Calculations on ZnMn11O16 [C222] with r²SCAN+U yield a volume of 11.2 Å³/atom.
Calculations on the (001) surface of tetragonal GdCo4Sn6 [I-42m, #121] with r2SCAN meta-GGA (remark: on (001), O next to Gd and Sn, H to Co and Gd) yield an energy of H2O's fragments side by side in r2SCAN of -1.31 eV.
With r2SCAN meta-GGA, we obtain for a neutral Ir vacancy in Fe2Ir [Cmcm] a change of the net moment by a vacancy of -1.36 μB.
With r2SCAN meta-GGA, we obtain for orthorhombic BaMg2O3 [Cmc21, #36] a net magnetic moment of 0.00 μB/atom.
Calculations on triclinic Ag18Bi5HfSe18 [P1, #1] with r²SCAN+rVV10 yield a formation energy of -0.24 eV/atom.
Calculations on the (0001) surface of SrNi3Ge2 [P63/mmc] with r2SCAN meta-GGA yield an adsorption energy of O by r2SCAN of -1.37 eV, an adsorption energy of N by r2SCAN of -0.12 eV and an adsorption energy of N less that of O by r2SCAN of 1.251 eV.
With r2SCAN meta-GGA, we obtain for trigonal Bi7CrRu16O48 [P-31m, #162] a net magnetic moment of 0.00 μB/atom.
Calculations on orthorhombic KNaTe [Pnma, #62] with derived from HSE06, and from the study of self-trapping (r²SCAN, with the carrier's self-interaction removed), with any spin-orbit correction yield a theoretical band gap, with any spin-orbit shift, less the depth of the self-trapped hole's level of 1.85 eV.
Calculations on Lu3B5O12 [Pmna] with HSE06 hybrid DFT yield a theoretical band gap of 7.17 eV.
With HSE06 hybrid DFT, we obtain for hexagonal CsCdBr3 a theoretical least direct gap of 4.12 eV and a theoretical band gap with spin-orbit coupling of 3.98 eV. Experiment gives it an optical gap of 4.1 eV (experimental value quoted from earlier work).
Calculations on hexagonal Sc2SbTe [P63/mmc, #194] with r2SCAN meta-GGA yield a theoretical band gap of 0.00 eV.
With r2SCAN meta-GGA, we obtain for LiBa3Ir2O9 [P63/mmc] (no spin) a formation energy of -1.97 eV/atom.
With HSEsol, we obtain for monoclinic MgCd2Te3 [Cc, #9] a net magnetic moment of 0.00 μB/atom.
With r²SCAN+rVV10, we obtain for hexagonal Zr2Fe3Al [P63/mmc, #194] a theoretical band gap of 0.00 eV.
Calculations on orthorhombic Ni5ZrO4(BO3)2 [Pnma, #62] with r²SCAN+U yield a shear modulus of 78 GPa and a Young's modulus of 205 GPa.
Calculations on monoclinic Ba16Mn7CrO32 [C2/m, #12] with r²SCANh (remark: the magnetic order is undecided) yield a largest atomic moment of 2.56 μB and a magnetisation of 0.01 T.
With r2SCAN meta-GGA, we obtain for monoclinic Ca2ScSbO6 [P21/c, #14] a formation energy of -2.97 eV/atom.
With r²SCAN+rVV10, we obtain for BiMg2FeO6 [R3] a density of 6.17 g/cm³, an energy above competing phases of 30 meV/atom and a cohesive energy of 4.80 eV/atom.
With r2SCAN meta-GGA, we obtain for monoclinic Ba2Mg6Si3 [C2/m, #12] a volume of 28.2 Å³/atom.
With r²SCAN+rVV10, we obtain for the (021) surface of orthorhombic AgZn2F5 [Cmcm, #63] a surface energy of 0.57 J/m2.
With r2SCAN meta-GGA, we obtain for Hf3Ge2 [P4/mbm] a volume of 18.8 Å³/atom.
With r²SCAN+rVV10, we obtain for monoclinic Ag2HgSiTe3Se [Cm, #8] a bulk modulus of 38 GPa.
Calculations on the (11-2) surface of monoclinic Li6Ba2Mg [C2/m, #12] with r²SCAN+rVV10 yield a surface energy of 0.49 J/m2.
Calculations on rock-salt ScSb [Fm-3m] with RPA on RPBE's orbitals, for r²SCAN+rVV10's lowest face yield a surface energy by the RPA of 0.70 J/m².